| Compound | Symmetry | System | Theory | Remark | Result | lab value |
|---|---|---|---|---|---|---|
| BaMn2As2 | I4/mmm | - | MS2 | - | lattice constant a 4.108 angstrom; unit-cell edge length c 13.320 angstrom | a = 4.169, c = 13.473 Å (tetragonal ThCr2Si2-type, single crystal, 293 K, single-crystal x-ray diffraction) |
| Co3V | P6_3/mmc, #194 | - | DFT-HSE06 | - | volume per atom 12.7 Å³ per atom | Co3V (P6/mmm): volume = 11.21 Å³/atom (diffraction) |
| monoclinic chromium(III) chloride | - | - | r²SCAN0 | - | m_spin(Cr) 2.77 μ_B | CrCl3 (R-3): ordered moment = 2.86 μB (for Cr, at 5.5 K, by neutron diffraction, on a single crystal) |
| TaCl5 (tantalum pentachloride) | C2/m, #12 | - | HSE06, corrected for spin-orbit coupling | - | calculated Eg^dir 4.09 eV | - |
| Sn4As3 | R-3m, #166 | - | rVV10 | - | ΔEf -0.08 eV/atom | - |
| rutile-type osmium dioxide | - | - | SCAN | - | volume per atom 10.6 Å³ per atom | volume = 10.75 Å³/atom (diffraction) |
| wolframite-type nickel tungstate | - | - | DFT-PBEsol | - | volume per atom 10.4 Å³ per atom | volume = 10.65 Å³/atom (diffraction) |
| AlB2-type magnesium diboride | P6/mmm, #191 | - | MS2, Reuss's bound, as under hydrostatic pressure | - | bulk modulus 150 GPa | bulk modulus = 151 GPa (X-ray powder diffraction in diamond anvil cell) |
| YbVO4 | I41/amd | - | DFT (LDA) | the same as without the splitting, since it is a metal in LDA | ω_max(Γ) with LO-TO splitting 914 cm^-1 | - |
| 1T-TiS2 | P-3m1 | - | DFT-r2SCAN | - | cohesive energy 5.01 eV/atom | cohesive energy = 4.94 eV per atom (heats of formation) |
| Ag5CsTe3 | P4_2/mnm, #136 | - | BEEF-vdW | - | lattice constant a 15.083 angstrom; unit-cell edge length c 4.715 angstrom | a = 14.672, c = 4.601 Å (diffraction) |
| scheelite-type barium tungstate | - | - | HSEsol | - | ΔEf -2.72 eV/atom | formation enthalpy = -407.7 kcal/mol (298 K) |
| Ti3AlC2 | P63/mmc | - | PET-OMat, Reuss's bound at 300 K, on a structure that the potential relaxed and DFT didn't | - | bulk modulus 147 GPa | bulk modulus = 165 GPa (sound velocities) |
| ferruccite (sodium tetrafluoroborate) | - | - | rev-vdW-DF2 | - | ΔEf -3.03 eV/atom | formation enthalpy = -1845 kJ/mol (298 K, Kubaschewski's thermochemical tables) |
| stolzite (lead tungstate) | - | - | HSEsol | - | calculated Eg^dir 4.48 eV | band gap = 3.9 eV (scheelite) |
| cubic thallium manganese chloride | - | - | LAK | - | volume per atom 25.9 Å³ per atom | - |
| KTP-type rubidium titanyl phosphate | - | - | revPBE+D3 | - | volume per atom 14.1 Å³ per atom | volume = 13.91 Å³/atom (293 K, diffraction) |
| delafossite cuprous ferrite | - | - | r²SCAN+rVV10 | with HSE06's ε∞ | ω_max(Γ) with LO-TO splitting 715 cm^-1 | - |
| cubic diamond (carbon) | - | - | RPBE | - | volume per atom 5.8 Å³ per atom | volume = 5.67 Å³/atom (303 K, diffraction) |
| TbScO3 (terbium scandate) | Pnma, #62 | - | r²SCAN0 | - | lattice constant a 5.700 angstrom; b 7.885 angstrom; unit-cell edge length c 5.416 angstrom | a = 5.723 Å (Pbnm b, on the paper's own axes) |
| lawrencite (ferrous chloride) | - | structure optimized with r2SCAN+rVV10+U | r²SCAN+U+rVV10 with independent particles and HSE06's gap, where absorption reaches 1 per μm | - | calculated Eg,opt 3.64 eV | - |
| Cu3SbSe4 | I-42m, #121 | - | SCAN | - | lattice constant a 5.656 angstrom; unit-cell edge length c 11.251 angstrom | a = 5.654, c = 11.256 Å (298 K) |
| low-temperature argyrodite SnAg8Se6 | - | - | B3LYP | it relaxed far from the starting structure | calculated electronic band gap 1.17 eV | optical gap = 0.83 eV (β', 295 K, absorption edge) |
| yttrium aluminum garnet (YAG) | - | - | rVV10 | - | calculated electronic band gap 4.46 eV | band gap = 6.5 eV |
| Tl3AsSe3 (thallium arsenic selenide) | R3m, #160 | - | rVV10 | - | ΔEf -0.30 eV/atom | - |
| stannite Cu2ZnGeSe4 | I-42m | - | vdW-DF3-opt2 | - | volume per atom 22.1 Å³ per atom | volume = 21.73 Å³/atom (diffraction) |
| Ba4Ag3Ge20 | Pm-3n | - | vdW-DF3-opt2 | - | ΔEf -0.30 eV/atom | - |
| Tl2CdSnSe4 | I-42m | on the r2SCAN+rVV10 structure | an optimally tuned hybrid with spin-orbit coupling | - | calculated electronic band gap 1.06 eV | band gap = 1.39 eV (optical) |
| CaO (calcium oxide) | - | at the r²SCAN equilibrium geometry | TASK | - | calculated electronic band gap 5.26 eV | band gap = 7.0 eV (NaCl type, approximate value) |
| alpha-PtTi | - | - | B3LYP | - | volume per atom 15.9 Å³ per atom | PtTi (Pm-3m): volume = 16.26 Å³/atom (diffraction) |
| Rb2ZrF6 (rubidium hexafluorozirconate) | P-3m1, #164 | - | optB86b-vdW | - | volume per atom 17.2 Å³ per atom | volume = 17.60 Å³/atom (diffraction) |
| monoclinic NaSbS2 | C2/c | on the r2SCAN structure | DD-r²SCANH with spin-orbit coupling | - | calculated Eg^dir 1.79 eV | NaSbS2 (alloy, Fm-3m): smallest direct gap = 2.0 eV (film, optical absorption) |